First-principles data

compound & space group & system & lab value & theory & remark & computed band gap [eV] \\
\hline
Cs2KRhCl6 & Fm-3m & - & - & HISS+SOC & - & 4.3 \\
AtBa$_2$N$_2$ (010) surface & C2/c, No. 15 & thickness t = 8.8 Å & - & r2SCAN & - & 0.5 \\
As$_2$K$_3$Na$_2$Rb (11$\bar{2}$0) surface & P3m1, No. 156 & thickness t = 13.3 Å & - & HSE06 & - & 0.4 \\
Al$_3$CoCu$_2$Hf$_2$Zr & Amm2, No. 38 & - & - & HSE06 & - & 0.0 \\
AgAu$_2$Zn$_4$ (0001) surface & R$\bar{3}$m, No. 166 & thickness t = 20.7 Å & - & HSE06 & - & 0.0 \\
AlAu$_2$Ti$_5$ (100) surface & I4/mmm, No. 139 & thickness t = 4.0 Å & - & r2SCAN & - & 0.0 \\
C$_2$Hf$_3$NbSi$_2$ & P3m1, No. 156 & - & - & HSE06 & - & 0.0 \\
SbS2 & C2/m & sheet, 1 layer & - & GW (G0W0@r²SCAN) & - & 2.8 \\
fergusonite NbO$_4$Y & - & - & band gap 4.1 eV (powder, absorption edge and luminescence excitation) & DD-RSH-CAM & - & 6.3 \\
GeNi$_4$SiSr$_2$ (10$\bar{1}$0) surface & P$\bar{3}$m1, No. 164 & thickness t = 10.5 Å & - & HISS & - & 0.0 \\
Mg4NiO5 & C2/m & (100) surface, 12.8 Å film & - & r²SCAN+rVV10 & - & 0.0 \\
Ga$_3$PdRh$_2$Sc$_3$ (10$\bar{1}$0) surface & P$\bar{6}$2m, No. 189 & thickness t = 6.2 Å & - & vdW-DF2 & - & 0.0 \\
IrLa$_2$Pd (110) surface & Fm$\bar{3}$m, No. 225 & thickness t = 10.1 Å & - & rev-vdW-DF2 & - & 0.0 \\
CsNa4LiBi2 & P3m1 & - & - & B1WC & - & 0.3 \\
AlTi$_3$Zn (110) surface & Cmcm, No. 63 & thickness t = 7.6 Å & - & HSE06 & - & 0.0 \\
Ag$_4$Al$_7$ (001) surface & C2/m, No. 12 & thickness t = 13.1 Å & - & HSE12s & - & 0.0 \\
BaPt2Al2 & P4/nmm & (100) surface, 4.4 Å film & - & HSE06 & - & 0.0 \\
CdPbRb$_4$SnZn & Cm, No. 8 & - & - & vdW-DF3-opt1 & - & 0.3 \\
ISbZn & Cmcm, No. 63 & 2D sheet, 2 ML & - & HSE06+D3 & - & 1.3 \\
Br$_6$GeHf & C2/m, No. 12 & - & - & rev-vdW-DF2 & - & 2.4 \\
delafossite AgO$_2$Sc (11$\bar{2}$0) surface & - & thickness t = 6.4 Å & bulk AgO2Sc (R-3m): optical gap 3.8 eV (powder, diffuse reflectance) & optB88-vdW & - & 2.1 \\
LiNbO3-type O$_3$TiZn & R3c, No. 161 & - & O3TiZn (R-3): band gap 3.1 eV & HSE06 & - & 4.6 \\
LaRu$_2$Sb$_2$ & Fmmm, No. 69 & - & - & PBEsol+DMFT & - & 0.0 \\
FePb2C6N6 & P-3 & sheet, 1 layer & - & TASK & doubtful & 4.6 \\